Q: What does revPBE+D3 give for CuCd(SeO₃)₂ (P2₁/c, #14)?
A: The E_f is -0.7 eV/atom.

Task: estimate the LAK result for CoGa3 (P42/mnm).
Answer: E_f -0.1 eV/atom
Experimentally, CoGa3 (P42/mnm) has a formation enthalpy of -117.6 kJ/mol (powder, 298 K, direct synthesis calorimetry).

Q: What does PET-OMat (a learned potential that was trained on PBE), at its own relaxed structure and not DFT's give for YCl₃ (C2/m, #12)?
A: The E_f is -2.3 eV/atom.
In experiments on YCl3 (C2/m), the formation enthalpy is -1000 kJ/mol, or -2.591 eV/atom (monoclinic, 298 K).

Task: estimate the vdW-DF3-opt2 result for PdCrO₂ delafossite.
Answer: E_f -1.5 eV/atom